Computed values

ReMoTe₄ (P6̄m2) (external pressure of 2 GPa) was studied in DFT (LDA), where its net spin moment equals 0.07 μB/atom.
AlSbFe2O6 (R3) was studied in r2SCAN0 (remark: doubtful: the step to a band edge, which was taken from another method's bands, may not hold here), where its calculated band gap Eg equals 2.32 eV.
Within MACE-MPA-0 (machine-learned potential), NbO2 (Pbca) is found to have an atomic volume of 11.3 A^3/atom. When NbO2 (I41/a) is measured, the volume is 11.72 Å³/atom (diffraction).
Within DFT-PBE, YPtSb (F-43m) is found to have a ρ of 9.306 g/cc, an average nearest-neighbor distance of 2.865 Å, a lattice parameter a of 6.616 Å and an average Y-site bond length (4 nearest neighbors) of 2.865 Å. In the lab, it shows a = 6.538 Å (MgAgAs type).
SnNiAg₂ (Pmm2) was studied in SevenNet-l3i5 (machine-learned potential) (remark: without LO-TO splitting), where its highest Γ-point phonon frequency equals 177 1/cm.
Within PBE+D3(BJ), SbVS₄ (P6₃/mmc) (opposite spins on successive (0001) layers) is found to have a lattice parameter a of 3.401 Å, a cell parameter along the c axis of 23.19 Å, a ρ of 4.302 g/cc and an average nearest-neighbor distance of 2.509 Å.
ZnCdSSe (P3m1) was studied in DFT-PBE (remark: without LO-TO splitting), where its highest Γ-point phonon frequency equals 280 1/cm.
AlGaAu (F4̄3m) was studied in DFT-PBE, where its mean density of states in a window of roughly ±0.2 eV centred on EF equals 0.295 states/eV per atom, its mean Fermi velocity ⟨vF⟩ equals 11.39 10⁵ m/s, its isotropic shear modulus μ (Hill approximation) equals 27.46 GPa, its Hill Young's modulus EH equals 74.82 GPa, its C11 equals 112.7 GPa and its C12 equals 79.33 GPa.
Ta₂HfMgO₈ (C2) ([001] axis strained uniaxially by +1%) was studied in DFT-PBE, where its longest center-to-vertex distance in the Mg coordination polyhedron equals 2.284 Å and its average strain perpendicular to the loading direction equals -0.333 %.
Within PBE+D3(BJ), wurtzite ZnTe is found to have an atomic volume of 28.2 A^3/atom. In the lab, it shows a volume of 27.59 Å³/atom (diffraction).
Zn₃CdO₄ (Amm2) was studied in DFT-PBEsol, where its E_form equals -1.33 eV per atom.
LiBaP (P-6m2) was studied in DFT-PBEsol (remark: without LO-TO splitting), where its highest Γ-point phonon frequency equals 381 1/cm.
Within MACE-MPA-0 (machine-learned potential), Ga₂Fe₄NbTa (R3̄m) is found to have an isotropic shear modulus μ (Hill approximation) of 100.2 GPa, a Hill Young's modulus EH of 260.7 GPa, a C11 of 376.1 GPa, a C12 of 152.5 GPa, a C13 of 128.8 GPa and a C33 of 392.9 GPa.
Within vdW-DF-cx, Bi₃Hg (I4/mmm) is found to have an atomic volume of 28.9 A^3/atom.
Within DFT-r2SCAN, K2PdNi3O6 (C2/m) is found to have a net spin moment of 0.00 μB/atom.
Mg₄TeSe₃ (R3m) ((0001) biaxial strain, ε = -2%) was studied in DFT-PBE, where its mh* (harmonic average over directions) equals 0.478 m_0, its strain energy per atom equals 5.630 meV per atom and its average in-plane stress (σxx + σyy)/2 (tensile > 0) equals -1.604 GPa.
GaInN₂ (P3m1) ([11̄00] axis strained uniaxially by -3%) was studied in MACE-MPA-0 (machine-learned potential) (remark: without LO-TO splitting), where its highest Γ-point phonon frequency equals 642 1/cm.
V2S5 (Cmmm) was studied in DFT-PBE, where its net spin moment equals 0.12 μB/atom.
Within DFT-r2SCAN, BiO₂ (P4₂/mnm) (external pressure of 4 GPa) is found to have a lattice parameter a of 5.052 Å, a cell parameter along the c axis of 3.524 Å, a ρ of 8.899 g/cc, an average nearest-neighbor distance of 2.197 Å, a shortest Bi–neighbor distance in the first coordination shell of 2.197 Å and a longest center-to-vertex distance in the Bi coordination polyhedron of 2.235 Å.
Ga₂Zn₃O₆ (R3m) ((0001) biaxial strain, ε = +2%) was studied in DFT-PBE, where its atomic volume equals 11.9 A^3/atom.
Within HSE06@PBE, Tl₂TeCl₆ (Fm3̄m) is found to have a calculated lowest direct band-gap energy E_dir of 3.334 eV.
Within DFT-PBEsol, Nb₂Ta₃Hf₂C₇ (I4mm) ((001) biaxial strain, ε = -1%) is found to have a (001) out-of-plane strain of 0.326 %.
Within vdW-DF-cx, Zr₂CN (C2/m) (remark: doubtful: it includes the strain energy of another functional's geometry) is found to have an E_form of -1.54 eV per atom.
beta-HgS (F-43m) (on the lattice of CdS) was studied in DFT-HSE06, where its calculated band gap Eg equals 0.30 eV. In experiments on HgS (F-43m), the optical gap is 0.54 eV (film, absorption edge from transmission and reflection).
C11b NbSi₂ was studied in DFT-PBE (remark: without LO-TO splitting), where its highest Γ-point phonon frequency equals 326 1/cm.
Within DFT-PBEsol, Sn₃SiO₈ (C2/m) ((001) biaxial strain, ε = -1%) is found to have an electron band mass of 0.23 m_0.
Within RPBE, cubic ScN is found to have a bulk modulus B of 191 GPa. In the lab, it shows a bulk modulus of 221 GPa (powder, synchrotron XRD in a diamond anvil cell to 53.9 GPa).
C (Fd-3m) (-1.5% biaxial strain in the (001) plane, other dimensions held) was studied in PBEsol+D3, where its mh* (harmonic average over directions) equals 0.338 m_0. In the lab, unstrained C (diamond, Fd-3m) shows a hole mass of 0.75 m_e (298 K).
Ti₂TaBa₃O₉ (P4/mmm) ([100] axis strained uniaxially by -1.5%) was studied in DFT-PBE, where its calculated band gap Eg equals 0.00 eV.
ZnCs₄Cl₆ (Im3̄m) (external pressure of 3 GPa) was studied in DFT-PBEsol, where its lowest zone-center optical phonon frequency (negative if imaginary) equals 27.54 1/cm and its ⟨ε∞⟩ equals 2.729.
Within DFT-r2SCAN, ZrZn₄Sb₂As₂ (P4/mmm) ((001) biaxial strain, ε = -1.5%) is found to have a mean density of states in a window of roughly ±0.2 eV centred on EF of 0.281 states/eV per atom and an average in-plane stress (σxx + σyy)/2 (tensile > 0) of -1.930 GPa.
Within HSE06@PBE, a two-dimensional structure of InAgI₂ (uniaxial ε = -0.8% along the shortest lattice translation) is found to have a calculated band gap Eg of 2.72 eV.